{"compound": "AgCd₂GaS₄", "space_group": "I-42m", "method": "GGA-PBEsol", "average volume per atom [Å³ per atom]": 22.8, "measured": "AgCd2GaS4 (Pmn21): volume = 23.30 Å³/atom (293 K, diffraction)"}
{"compound": "Sc2MnAgC", "space_group": "P4/mmm", "system": "+1.5% uniaxial strain along [001]", "method": "r²SCAN", "average volume per atom [Å³ per atom]": 16.4}
{"compound": "ordered In₁.₅Al₂.₅P₃Bi", "space_group": "R3m", "method": "PET-MAD-S 1.6 (machine-learned potential)", "average volume per atom [Å³ per atom]": 24.9}
{"compound": "beta-WP₂", "system": "biaxially strained by -2% in the (100) plane", "method": "GGA-PBEsol", "average volume per atom [Å³ per atom]": 14.1, "measured": "unstrained WP2 (Cmc21): volume = 14.64 Å³/atom (diffraction)"}
{"compound": "ordered BiAl₀.₅Ga₀.₅O₃", "space_group": "Cm", "method": "SevenNet-0 (machine-learned potential)", "average volume per atom [Å³ per atom]": 13.1}
{"compound": "Be₃ZnSe₄", "space_group": "P-43m", "system": "pressurized to 8 GPa", "method": "GGA-PBEsol", "average volume per atom [Å³ per atom]": 16.7}
{"compound": "MgCd3Sn2O8", "space_group": "R-3m", "method": "GGA-PBEsol", "average volume per atom [Å³ per atom]": 13.2}
{"compound": "RbCd₄P₂Bi", "space_group": "R-3m", "method": "HSE", "average volume per atom [Å³ per atom]": 28.4}
{"compound": "SrZn₂O₃", "space_group": "Immm", "method": "MACE-MPA-0 (machine-learned potential)", "average volume per atom [Å³ per atom]": 12.9}
{"compound": "ordered Cs₂Se₀.₅Te₀.₅", "space_group": "R-3m", "method": "PET-OMat-S (machine-learned potential)", "average volume per atom [Å³ per atom]": 56.2}
{"compound": "CeHI₂", "space_group": "P6₃/mmc", "method": "DFT-LDA", "average volume per atom [Å³ per atom]": 26.6}
{"compound": "Sr2SSe", "space_group": "P4/mmm", "method": "PET-OMat-S+D3(BJ) (machine-learned potential)", "average volume per atom [Å³ per atom]": 28.5}
{"compound": "CsHI₂", "space_group": "C2/c", "method": "r2SCAN+rVV10", "average volume per atom [Å³ per atom]": 45.0}
{"compound": "CaPdAg4", "space_group": "F-43m", "system": "-1% biaxial strain in the (111) plane", "method": "SevenNet-l3i5 (machine-learned potential)", "average volume per atom [Å³ per atom]": 19.6}
{"compound": "Cs₂LiInCl₆", "space_group": "Fm-3m", "method": "optB88-vdW", "average volume per atom [Å³ per atom]": 27.6, "measured": "Cs2LiInCl6 (R-3m): volume = 28.02 Å³/atom (diffraction)"}
{"compound": "SiGe", "space_group": "Fmmm", "system": "at 1 GPa", "method": "BEEF-vdW", "average volume per atom [Å³ per atom]": 23.0}